Calculated properties

Within MACE-MPA-0 (machine-learned potential), BaSrSn (space group Imm2) is found to have a formation energy of -0.49 eV per atom.
InGaSc2N4 (space group P3m1) (P3m1 order with 30% unlike pairs) was studied in RPBE (remark: doubtful: it includes the strain energy of another functional's geometry), where its formation energy equals -0.72 eV per atom.
Ba<sub>3</sub>HfTi<sub>2</sub>O<sub>9</sub> (space group No. 99) was studied in DFT-PBE, where its formation energy equals -3.17 eV per atom.
Sn<sub>2</sub>PI (space group No. 26) was studied in DFT (LDA) (remark: doubtful: it includes the strain energy of another functional's geometry), where its formation energy equals -0.10 eV per atom.
Within MS2, Chevrel phase Mo<sub>6</sub>CaS<sub>8</sub> (remark: doubtful: it includes the strain energy of another functional's geometry) is found to have a formation energy of -0.90 eV per atom.
Within DFT-PBEsol, Ti2Ru4IrAl3 (space group P4mm) is found to have a formation energy of -0.77 eV per atom.
In experiments on GaN (P63mc), the formation enthalpy is -100 kJ/mol. GaN (space group No. 187) was studied in DFT-PBEsol, where its formation energy equals 0.30 eV per atom.
Within SevenNet-l3i5 (machine-learned potential), Co2PdNi2 (space group R-3m) is found to have a formation energy of 0.10 eV per atom.
Tm<sub>5</sub>Ni<sub>2</sub>In<sub>4</sub> (space group No. 55) was studied in DFT-PBE, where its formation energy equals -0.53 eV per atom.
Within DFT-r2SCAN, InGaAlN3 (space group Cm) is found to have a formation energy of -0.75 eV per atom.
Within DFT-r2SCAN, PbSrNb<sub>2</sub>O<sub>6</sub> (space group No. 123) is found to have a formation energy of -2.68 eV per atom.
Within DFT-r2SCAN, InGa<sub>5</sub>Sb<sub>6</sub> (space group No. 146) (remark: doubtful: it includes the strain energy of another functional's geometry) is found to have a formation energy of -0.23 eV per atom.
Within DFT-PBEsol, Sn2ZnO3 (space group Immm) (remark: doubtful: it includes the strain energy of another functional's geometry) is found to have a formation energy of -1.19 eV per atom.
Ag4TeO5 (space group P-1) was studied in revPBE+D3(BJ) (remark: doubtful: it includes the strain energy of another functional's geometry), where its formation energy equals -0.36 eV per atom.
CoNi<sub>3</sub>Si<sub>8</sub> (space group No. 65) was studied in DFT-r2SCAN, where its formation energy equals -0.40 eV per atom.
TiMoS<sub>5</sub> (space group No. 31) was studied in DFT-r2SCAN (remark: doubtful: it includes the strain energy of another functional's geometry), where its formation energy equals -0.62 eV per atom.